{"compound": "tetragonal zirconium monosulfide", "space_group": "P4/nmm, No. 129", "method": "GGA-PBEsol", "lattice constant a [Å]": 3.579, "lattice constant c [Å]": 5.397, "density [g/cm³]": 5.922, "mean distance to the nearest neighbour [Å]": 2.591, "measured": "a = 3.55, c = 6.31 Å (diffraction)"}
{"compound": "NaI", "space_group": "Fm-3m", "method": "GGA-PBEsol", "lattice constant a [Å]": 6.392, "density [g/cm³]": 3.812, "mean distance to the nearest neighbour [Å]": 3.196, "measured": "a = 6.46 Å (rock-salt (B1), 298 K), density = 3.67 g/cm³ (nominal density)"}
{"compound": "rhombohedral ScInN2", "space_group": "R-3m, No. 166", "system": "-2.4% biaxial strain parallel to (10-10)", "method": "GGA-PBEsol", "lattice constant a [Å]": 3.266, "lattice constant c [Å]": 15.18, "density [g/cm³]": 6.803, "mean distance to the nearest neighbour [Å]": 2.219, "shortest distance from N to its first shell of neighbours [Å]": 2.200, "longest distance from N to its first shell of neighbours [Å]": 2.336}
{"compound": "Ge2STe", "space_group": "R3m", "method": "rev-vdW-DF2", "lattice constant a [Å]": 4.003, "lattice constant c [Å]": 20.55, "density [g/cm³]": 5.327, "mean distance to the nearest neighbour [Å]": 2.696, "shortest distance from Ge to its first shell of neighbours [Å]": 2.594, "longest distance from Ge to its first shell of neighbours [Å]": 3.000}
{"compound": "Zn2SSe", "space_group": "P-4m2", "system": "+1.5% biaxial strain in the (001) plane", "method": "GGA-PBEsol", "lattice constant a [Å]": 3.941, "lattice constant c [Å]": 5.389, "density [g/cm³]": 4.796, "mean distance to the nearest neighbour [Å]": 2.367, "shortest distance from Zn to its first shell of neighbours [Å]": 2.346, "longest distance from Zn to its first shell of neighbours [Å]": 2.429}
{"compound": "cubic ScNi", "space_group": "Pm-3m, No. 221", "system": "under 12 GPa pressure", "method": "GGA-PBEsol", "lattice constant a [Å]": 3.038, "density [g/cm³]": 6.140, "mean distance to the nearest neighbour [Å]": 2.631, "shortest distance from Ni to its first shell of neighbours [Å]": 2.631, "longest distance from Ni to its first shell of neighbours [Å]": 2.631, "change in volume [%]": -8.083, "measured": "ScNi (CsCl type, Pm-3m) at ambient pressure: a = 3.171 Å"}
{"compound": "rhombohedral ScRh", "space_group": "R-3m, No. 166", "method": "GGA-PBEsol", "lattice constant a [Å]": 4.506, "lattice constant c [Å]": 5.526, "density [g/cm³]": 7.582, "mean distance to the nearest neighbour [Å]": 2.760, "mean distance from Rh to its 8 nearest neighbours [Å]": 2.760}
{"compound": "c-boron nitride", "system": "under 8 GPa pressure", "method": "GGA-PBEsol", "lattice constant a [Å]": 3.583, "density [g/cm³]": 3.583, "mean distance to the nearest neighbour [Å]": 1.552, "shortest distance from N to its first shell of neighbours [Å]": 1.552, "longest distance from N to its first shell of neighbours [Å]": 1.552, "change in volume [%]": -1.980, "measured": "BN (cubic, F-43m) at ambient pressure: density = 3.5 g/cm³ (298 K); BN (zinc blende, F-43m): a = 3.615 Å (high-pressure form)"}
{"compound": "L10 AuCu", "system": "+0.5% biaxial strain parallel to (001)", "method": "GGA-PBEsol", "lattice constant a [Å]": 2.855, "lattice constant c [Å]": 3.494, "density [g/cm³]": 15.19, "mean distance to the nearest neighbour [Å]": 2.670, "shortest distance from Au to its first shell of neighbours [Å]": 2.670, "longest distance from Au to its first shell of neighbours [Å]": 2.855, "measured": "unstrained AuCu (tetra-auricupride, P4/mmm): density = 15.03 g/cm³; unstrained AuCu (P4/mmm): a = 2.8, c = 3.67 Å (diffraction)"}
{"compound": "Nb", "space_group": "Im-3m", "system": "at 6 GPa", "method": "GGA-PBEsol", "lattice constant a [Å]": 3.239, "density [g/cm³]": 9.081, "mean distance to the nearest neighbour [Å]": 2.805, "shortest distance from Nb to its first shell of neighbours [Å]": 2.805, "longest distance from Nb to its first shell of neighbours [Å]": 2.805, "change in volume [%]": -3.008, "measured": "Nb (bc cubic, Im-3m) at ambient pressure: density = 8.57 g/cm³ (293 K); Nb (cubic, Im-3m) at ambient pressure: a = 3.301 Å"}
{"compound": "rhombohedral K4ZnP2", "space_group": "R-3m, No. 166", "method": "GGA-PBEsol", "lattice constant a [Å]": 5.580, "lattice constant c [Å]": 25.94, "density [g/cm³]": 2.021, "mean distance to the nearest neighbour [Å]": 2.811, "measured": "a = 5.664, c = 26.101 Å (diffraction)"}
{"compound": "c-boron phosphide", "method": "GGA-PBEsol", "lattice constant a [Å]": 4.520, "density [g/cm³]": 3.004, "mean distance to the nearest neighbour [Å]": 1.957, "shortest distance from B to its first shell of neighbours [Å]": 1.957, "longest distance from B to its first shell of neighbours [Å]": 1.957, "measured": "a = 4.538 Å (zinc blende, single crystal, 100 K, single-crystal XRD), density = 2.9 g/cm³ (cubic, 298 K)"}
{"compound": "CuAu-ordered Ga2PAs", "space_group": "P-4m2, No. 115", "method": "GGA-PBEsol", "lattice constant a [Å]": 3.924, "lattice constant c [Å]": 5.547, "density [g/cm³]": 4.770, "mean distance to the nearest neighbour [Å]": 2.388}
{"compound": "antifluorite beryllium carbide", "system": "+0.8% [111] uniaxial strain", "method": "GGA-PBEsol", "lattice constant a [Å]": 4.319, "density [g/cm³]": 2.477, "mean distance to the nearest neighbour [Å]": 1.866, "shortest distance from C to its first shell of neighbours [Å]": 1.866, "longest distance from C to its first shell of neighbours [Å]": 1.882, "mean transverse strain [%]": -0.093, "measured": "unstrained Be2C (CaF2 type, Fm-3m): a = 4.33 Å; unstrained Be2C (Fm-3m): density = 2.42 g/cm³"}
{"compound": "rock-salt NbC", "space_group": "Fm-3m", "method": "GGA-PBEsol", "lattice constant a [Å]": 4.450, "density [g/cm³]": 7.909, "mean distance to the nearest neighbour [Å]": 2.225, "shortest distance from C to its first shell of neighbours [Å]": 2.225, "longest distance from C to its first shell of neighbours [Å]": 2.225, "measured": "a = 4.47 Å (fcc, 298 K), density = 7.82 g/cm³ (cubic, theoretical (fully dense))"}
{"compound": "rhombohedral NbSiC2", "space_group": "R3m, No. 160", "method": "r²SCAN", "lattice constant a [Å]": 3.202, "lattice constant c [Å]": 16.63, "density [g/cm³]": 4.893, "mean distance to the nearest neighbour [Å]": 1.960}
{"compound": "D019 trititanium aluminide", "system": "under 4.5 GPa pressure", "method": "GGA-PBEsol", "lattice constant a [Å]": 5.614, "lattice constant c [Å]": 4.556, "density [g/cm³]": 4.555, "mean distance to the nearest neighbour [Å]": 2.758, "shortest distance from Ti to its first shell of neighbours [Å]": 2.752, "longest distance from Ti to its first shell of neighbours [Å]": 2.863, "measured": "Ti3Al (DO19, P63/mmc) at ambient pressure: a = 5.77, c = 4.62 Å; Ti3Al (P63/mmc) at ambient pressure: density = 4.2 g/cm³"}
{"compound": "hcp Mg", "space_group": "P63/mmc", "system": "-1.5% biaxial strain in the (0001) plane", "method": "GGA-PBEsol", "lattice constant a [Å]": 3.134, "lattice constant c [Å]": 5.255, "density [g/cm³]": 1.806, "mean distance to the nearest neighbour [Å]": 3.134, "shortest distance from Mg to its first shell of neighbours [Å]": 3.134, "longest distance from Mg to its first shell of neighbours [Å]": 3.190, "measured": "unstrained Mg (P63/mmc): a = 3.2, c = 5.2 Å, density = 1.74 g/cm³ (cast)"}
{"compound": "rock-salt barium sulphide", "space_group": "Fm-3m, No. 225", "method": "GGA-PBEsol", "lattice constant a [Å]": 6.331, "density [g/cm³]": 4.434, "mean distance to the nearest neighbour [Å]": 3.166, "measured": "a = 6.37 Å (rocksalt, 298 K), density = 4.25 g/cm³ (given as specific gravity)"}
{"compound": "orthorhombic tantalum arsenide", "space_group": "Fdd2, No. 43", "method": "GGA-PBEsol", "lattice constant a [Å]": 4.856, "lattice constant b [Å]": 4.857, "lattice constant c [Å]": 11.58, "density [g/cm³]": 12.44, "mean distance to the nearest neighbour [Å]": 2.596, "mean distance from As to its 6 nearest neighbours [Å]": 2.603}
{"compound": "trigonal silicon carbide", "space_group": "P3m1, No. 156", "system": "-1% [1-100] uniaxial strain", "method": "GGA-PBEsol", "lattice constant a [Å]": 3.062, "lattice constant c [Å]": 7.843, "density [g/cm³]": 3.118, "mean distance to the nearest neighbour [Å]": 1.792, "shortest distance from Si to its first shell of neighbours [Å]": 1.881, "longest distance from Si to its first shell of neighbours [Å]": 1.899, "measured": "unstrained SiC (6H, P63mc): density = 3210 kg/m³ (300 K)"}
{"compound": "tetragonal GaAlSb2", "space_group": "P-4m2, No. 115", "method": "GGA-PBEsol", "lattice constant a [Å]": 4.346, "lattice constant c [Å]": 6.133, "density [g/cm³]": 4.877, "mean distance to the nearest neighbour [Å]": 2.656, "shortest distance from Ga to its first shell of neighbours [Å]": 2.653, "longest distance from Ga to its first shell of neighbours [Å]": 2.653}
{"compound": "trigonal HgAs2O6", "space_group": "P-31m, No. 162", "method": "GGA-PBEsol", "lattice constant a [Å]": 4.907, "lattice constant c [Å]": 5.009, "density [g/cm³]": 7.097, "mean distance to the nearest neighbour [Å]": 1.911, "measured": "a = 4.84, c = 4.98 Å (PbSb2O6 type)"}
{"compound": "B2 MgRh", "method": "GGA-PBEsol", "lattice constant a [Å]": 3.082, "density [g/cm³]": 7.216, "mean distance to the nearest neighbour [Å]": 2.669, "mean distance from Rh to its 8 nearest neighbours [Å]": 2.669, "measured": "a = 3.099 Å (X-ray powder diffraction)"}
{"compound": "rhombohedral ScAlN2", "space_group": "R-3m, No. 166", "system": "-0.8% biaxial strain parallel to (0001)", "method": "GGA-PBEsol", "lattice constant a [Å]": 3.009, "lattice constant c [Å]": 14.74, "density [g/cm³]": 4.308, "mean distance to the nearest neighbour [Å]": 2.101, "shortest distance from Sc to its first shell of neighbours [Å]": 2.185, "longest distance from Sc to its first shell of neighbours [Å]": 2.185}
{"compound": "wurtzite CdTe", "space_group": "P63mc", "system": "at 3 GPa", "method": "r²SCAN", "lattice constant a [Å]": 4.530, "lattice constant c [Å]": 7.449, "density [g/cm³]": 6.020, "mean distance to the nearest neighbour [Å]": 2.780, "shortest distance from Te to its first shell of neighbours [Å]": 2.780, "longest distance from Te to its first shell of neighbours [Å]": 2.783, "measured": "CdTe (P63mc) at ambient pressure: a = 4.57, c = 7.47 Å; CdTe (wurtzite, P63mc) at ambient pressure: density = 5.9 g/cm³ (300 K)"}
{"compound": "rutile GeO2", "space_group": "P42/mnm", "method": "GGA-PBEsol", "lattice constant a [Å]": 4.426, "lattice constant c [Å]": 2.887, "density [g/cm³]": 6.144, "mean distance to the nearest neighbour [Å]": 1.885, "mean distance from Ge to its 6 nearest neighbours [Å]": 1.896, "measured": "a = 4.395, c = 2.86 Å (X-ray diffraction), density = 6.24 g/cm³ (tetragonal)"}
{"compound": "tetragonal ruthenium oxide", "space_group": "P42/mnm, No. 136", "system": "+1.5% biaxial strain parallel to (001)", "method": "GGA-PBEsol", "lattice constant a [Å]": 4.533, "lattice constant c [Å]": 3.056, "density [g/cm³]": 7.037, "mean distance to the nearest neighbour [Å]": 1.952, "shortest distance from O to its first shell of neighbours [Å]": 1.952, "longest distance from O to its first shell of neighbours [Å]": 1.976, "measured": "unstrained RuO2 (P42/mnm): a = 4.497, c = 3.105 Å (powder); unstrained RuO2 (tetragonal, P42/mnm): density = 6.97 g/cm³ (relative density)"}
{"compound": "GaAl2P2Sb", "space_group": "P3m1", "system": "+1% uniaxial strain along [0001]", "method": "GGA-PBEsol", "lattice constant a [Å]": 4.008, "lattice constant c [Å]": 9.964, "density [g/cm³]": 3.683, "mean distance to the nearest neighbour [Å]": 2.415, "shortest distance from P to its first shell of neighbours [Å]": 2.363, "longest distance from P to its first shell of neighbours [Å]": 2.428}
{"compound": "MnP-type NiSi", "space_group": "Pnma", "method": "GGA-PBEsol", "lattice constant a [Å]": 5.115, "lattice constant b [Å]": 3.354, "lattice constant c [Å]": 5.506, "density [g/cm³]": 6.102, "mean distance to the nearest neighbour [Å]": 2.264, "measured": "a = 5.175, b = 3.332, c = 5.609 Å (diffraction, on the paper's own axes), density = 5.86 g/cm³ (B31 (MnP type))"}
{"compound": "tetragonal titanium trialuminide", "space_group": "P4/mmm, No. 123", "method": "r²SCAN", "lattice constant a [Å]": 2.780, "lattice constant c [Å]": 8.356, "density [g/cm³]": 3.312, "mean distance to the nearest neighbour [Å]": 2.780, "measured": "TiAl3 (I4/mmm): density = 3.36 g/cm³"}
{"compound": "tetragonal TiRuGe", "space_group": "P4/nmm, No. 129", "method": "GGA-PBEsol", "lattice constant a [Å]": 3.945, "lattice constant c [Å]": 6.067, "density [g/cm³]": 7.793, "mean distance to the nearest neighbour [Å]": 2.580}